Calculated properties

## Al₂TeSe, neutral Te antisite on the Se site in a sheet, 36-atom simulation cell
HSE06@PBE results
remark: doubtful
IP: 5.53 eV

## orthorhombic Ir₂Se₃ (iridium sesquiselenide) in Pbcn, (010) surface plane, 12.6 Å thin film
LAK results
IP: 5.26 eV

## orthorhombic GeSc₂TeS₃ in Imm2
LDA results
formation energy: -1.26 eV atom⁻¹

## rock-salt CsCl in Fm-3m, (001) surface, 10.3 Å film
PBE results
remark: doubtful: it includes the strain energy of another functional's geometry
surface energy: 0.08 J/m^2

## orthorhombic BaAg₂SnS₄ in I222
r2SCAN results
volume: 25.4 Å3/atom
experiment: volume 24.78 Å³/atom (diffraction)

## monoclinic SnGeSiN₄ in P2₁/m, (010) surface plane, 7.8 Å thin film
HSE06+D3(BJ) results
calculated min. direct gap: 1.187 eV

## ZrPtSe4 in P-3m1, Sb substituting for Pt, 1 in 4
PBE+D3(BJ) results
energy of substitution: 0.68 eV

## rhombohedral Ru₂Pt in R32, neutral Ru antisite on the Pt site, 24-atom simulation cell
r2SCAN results
average DOS within approximately ±0.4 eV of the Fermi level: 1.052 states/eV per atom

## rock-salt hafnium monocarbide, (001) surface plane, 4.6 Å thin film
PBE results
remark: doubtful
average DOS within approximately ±0.2 eV of the Fermi level: 0.115 states/eV per atom

## orthorhombic HfRu in Cmmm, Ag on the Ru site, doped at 1 in 16, biaxially strained by -2% in the (110) plane
PBEsol results
average DOS within approximately ±0.4 eV of the Fermi level: 0.357 states/eV per atom

## chalcopyrite CuTlSe₂, (110) surface plane, 6.2 Å thin film
r2SCAN results
calculated min. direct gap: 0.359 eV

## MgCdZn2O4 in P3m1, (11-20) surface, 8.4 Å film
PBEsol+D3(BJ) results
remark: doubtful: it includes the strain energy of another functional's geometry
surface energy: 1.36 J/m^2

## monoclinic K₂Na₂SiGeAs₄ in C2
PBE results
mean nearest-neighbour (NN) distance of silicon for a coordination number of 4: 2.405 Å

## AgTiGe, (101̄0) thin film, ~12 Å thick, indexed on the ordered crystal's axes, outermost Ag replaced by Pd
r2SCAN results
average DOS within approximately ±0.2 eV of the Fermi level: 0.492 states/eV per atom
spin polarization around the Fermi energy: 38.51 %
maximum spin magnetic moment on a single atom: 0.903 μB

## rhombohedral BiSbSeTe₂ in R3m
PET-MAD-S 1.6+D3(BJ) (machine-learned potential) results
formation energy: -0.29 eV atom⁻¹

## cubic Li₄Br₃Cl in Pm3̄m
LDA results
volume: 18.0 Å3/atom

## orthorhombic Ni₂GeSi in Pmn2₁
PBE results
average DOS within approximately ±0.2 eV of the Fermi level: 0.285 states/eV per atom

## hexagonal Co₃Ir in P6₃/mmc, (0001) surface plane, 8.2 Å thin film
PBEsol results
total magnetic moment per atom: 1.42 Bohr magnetons per atom

## trigonal CsRbZrF₆ in P3m1
PW91 results
volume: 18.7 Å3/atom

## CuO (copper(II) oxide), (101) thin film, t ≈ 10 Å, outermost O atoms replaced with Se
PBE results
mean nearest-neighbour distance: 1.982 Å
vertical distance between the top and bottom atoms: 10.65 Å
distance from a substituent to the closest unsubstituted atom of the slab: 2.276 Å

## Ge2S3Se, Cl substituting for S (site 2 of 3) in a sheet, 1 in 18
PET-MAD-S 1.6 (machine-learned potential) results
energy of substitution: -1.05 eV

## HfPtS2Te2 in Pm, sheet, 2 layers
PBE+D3(BJ) results
remark: doubtful
E_vac − EF: 4.51 eV

## willemite-II trisilicon tetranitride, neutral N self-interstitial, supercell of 28 atoms, under nitrogen-rich conditions
LDA results
remark: doubtful: it includes the strain energy of another functional's geometry
defect formation energy: 3.90 eV

## InGa3Te2Se2 in P3m1
PBE+D3(BJ) results
lattice parameter a: 3.993 Å
unit-cell edge length c: 16.61 Å